Calculated properties

Be2(BO3)(OH) (space group Pbca) by r2SCAN+D3 => V/N 8.1 Å3/atom [observed: volume = 8.26 Å³/atom (diffraction)]
chalcopyrite CuTlSe<sub>2</sub> by B3LYP => formation enthalpy -0.34 eV/atom [observed: formation enthalpy = -97.91 kJ/mol, or -0.2537 eV/atom (298 K, EMF)]